DFT results

Within DFT-r2SCAN, LaPdGe2 (Cmcm) is found to have a formation energy of -0.89 eV per atom.

Within DFT-r2SCAN, tetragonal V₅IrSi₂ (P4̄m2) is found to have a formation energy of -0.65 eV per atom.

Within DFT-PBE, tetragonal La₂TaN₃S (P4/nmm) is found to have a density of 7.54 g/cm³, an energy above competing phases of -75 meV/atom and a cohesive energy of 6.69 eV/atom.

Experimentally, PdIn (Pm-3m) has a formation enthalpy of -122.8 kJ/mol (powder, 320 K, liquid-tin solution calorimetry). Within DFT-PBE, cubic PdIn (Pm3̄m) is found to have a formation energy of -0.49 eV per atom.

Within r2SCAN+U, orthorhombic Cs₂FeO(AsO₄) (Ama2) is found to have a largest atomic moment of 3.68 μB, a magnetisation of 0.00 T and a lead of parallel spins over the best other order of -213 meV per magnetic atom.

trigonal Ca₂YN₂ (P3̄m1) was studied in DFT-r2SCAN, where its formation energy equals -1.31 eV per atom.

tetragonal CsBeAlP₂ (I4̄m2) was studied in DFT-r2SCAN, where its volume equals 22.6 Å³ per atom.

Cs2MgHgF6 (Fm-3m) was studied in r2SCAN+rVV10, where its density equals 6.16 g/cm³, its energy above competing phases equals -3 meV/atom and its cohesive energy equals 3.84 eV/atom.

herbertsmithite (Cu₃Zn(OH)₆Cl₂) was studied in DFT-r2SCAN, where its density equals 3.77 g/cm³, its energy above competing phases equals -8 meV/atom and its cohesive energy equals 3.63 eV/atom.

In the lab, P2O5 (Fdd2) shows a density of 2.7 g/cm³ (orthorhombic). In the lab, P2O5 (phase not stated) shows a cohesive energy of 3385.8 kJ/mol (atomization enthalpy from thermochemical formation enthalpies). P2O5 (Fdd2) was studied in r2SCAN+rVV10, where its density equals 2.74 g/cm³ and its cohesive energy equals 5.20 eV/atom.

tetragonal Rb₂Si₃Cl₁₄ (P4̄2m) was studied in r2SCAN+rVV10, where its density equals 1.89 g/cm³, its energy above competing phases equals 66 meV/atom and its cohesive energy equals 3.42 eV/atom.

YMnIn (P63/mmc) was studied in DFT-r2SCAN, where its largest atomic moment equals 4.18 μB, its magnetisation equals 0.00 T, its size of the spin polarisation at Fermi level equals 0.0 % and its lead of parallel spins over the best other order equals -4 meV per magnetic atom.